DFT results

- W-Ag compound W2Ag (Fmmm), uniaxial strain ε = +0.75% along [100]: PET-OMAD-S (machine-learned potential) average volume per atom 16 Å³/atom
- magnesium antimonide (Mg3Sb2) (P-3m1), uniaxial strain ε = -0.8% along [0001]: DFT (LDA) average volume per atom 25 Å³/atom; vs experimental value: unstrained Mg3Sb2 (P-3m1): volume = 26.18 Å³/atom (diffraction)
- olivine-type MnLiAsO4, uniaxial strain ε = +1% along [001]: PET-OMat-S (machine-learned potential) (remark: not the ground state) average volume per atom 12 Å³/atom
- zirconium selenide (ZrSe3) (P2_1/m): r2SCAN+rVV10 average volume per atom 24 Å³/atom; vs experimental value: volume = 23.89 Å³/atom (diffraction)
- AlBN2 (Amm2): vdW-DF-cx average volume per atom 10 Å³/atom
- Ge2BiSb3Te8 (Cm), P = 2 GPa: MACE-MPA-0 (machine-learned potential) average volume per atom 30 Å³/atom
- MgSn3O4 (P4mm): rev-vdW-DF2 average volume per atom 18 Å³/atom
- tungsten molybdenum sulfide (WMoS4) (R3m): GFN1-xTB (tight binding) (remark: doubtful: it relaxed to a cell whose proportions differ from the given one's by over 8%) average volume per atom 17 Å³/atom
- HfTiCN (P4/mmm): DFT-r2SCAN average volume per atom 11 Å³/atom
- GaInTeSe (P2/m): DFT-PBE average volume per atom 27 Å³/atom
- indium gallium oxide (InGa3O6) (Cm), uniaxial strain ε = -1% along [100]: vdW-DF2 average volume per atom 13 Å³/atom
- Ti2SiGe (Pmmm), +1.5% biaxial strain in the (001) plane: DFT-PBE average volume per atom 16 Å³/atom
- Al3InN3As (P3m1): PET-MAD-S 1.6 (machine-learned potential) average volume per atom 14 Å³/atom
- aluminum tantalum oxide (AlTaO4) (P-4m2): SevenNet-0 (machine-learned potential) average volume per atom 10 Å³/atom; vs experimental value: AlTaO4 (C2/m): volume = 11.73 Å³/atom (diffraction)
- PbGe3S4 (Pm): rev-vdW-DF2 average volume per atom 22 Å³/atom
- Lu-Cu-Ga compound Lu2CuGa8 (P4/mmm): DFT-r2SCAN average volume per atom 18 Å³/atom
- calcium boride (CaB6) (Pm-3m): MACE-MPA-0+D3(BJ) (machine-learned potential) average volume per atom 10 Å³/atom; vs experimental value: volume = 10.17 Å³/atom (diffraction)
- LiNaB2O4 (I-4), uniaxial strain ε = -1.2% along [110]: PET-OMat-S (machine-learned potential) average volume per atom 8 Å³/atom
- tungsten rhenium sulfide (WReS4) (P-6m2): PBE+D3(BJ) average volume per atom 17 Å³/atom
- Al2In5P2As5 (R3m): DFT-r2SCAN average volume per atom 26 Å³/atom
- Hg4S2SeTe (P3m1), P3m1 order with 20% unlike pairs: PET-OMat-S+D3(BJ) (machine-learned potential) average volume per atom 29 Å³/atom
- magnesium cadmium iron oxide (Mg2CdFeO4) (P4/mmm): SevenNet-l3i5 (machine-learned potential) average volume per atom 12 Å³/atom
- Ga2In4PAs5 (C2), +1.5% (001) biaxial strain: SevenNet-0 (machine-learned potential) average volume per atom 27 Å³/atom
- Ca-Cr-Zn-Al compound CaCrZn6Al3 (P6_3/mmc): DFT-PBE average volume per atom 18 Å³/atom
- BiSbTe3 (Immm): DFT-PBE average volume per atom 33 Å³/atom
- copper gallium tungsten oxide (CuGaW2O8) (P2), +0.75% (100) biaxial strain: CHGNet 0.3.0 (machine-learned potential) average volume per atom 11 Å³/atom
- SiSe2 (Pa-3): rev-vdW-DF2 average volume per atom 20 Å³/atom; vs experimental value: SiSe2 (Ibam): volume = 28.28 Å³/atom (diffraction)
- niobium molybdenum sulfide (NbMoS4) (P-6m2), uniaxial strain ε = +0.5% along [1-100]: GFN1-xTB (tight binding) average volume per atom 17 Å³/atom
- Ge (P6_3/mmc): PET-OMat-S (machine-learned potential) average volume per atom 19 Å³/atom; vs experimental value: Ge (Fd-3m): volume = 22.63 Å³/atom (diffraction)
- indium aluminum telluride (InAlTe2) (R-3m), uniaxial strain ε = +1.2% along [11-20]: PET-MAD-S 1.6 (machine-learned potential) average volume per atom 29 Å³/atom
- GeSiO4 (P-42_1m), -2.4% (100) biaxial strain: DFT-PBEsol average volume per atom 9 Å³/atom
- Ge3Si11 (Imm2), at 1.5 GPa: DFT-PBE average volume per atom 21 Å³/atom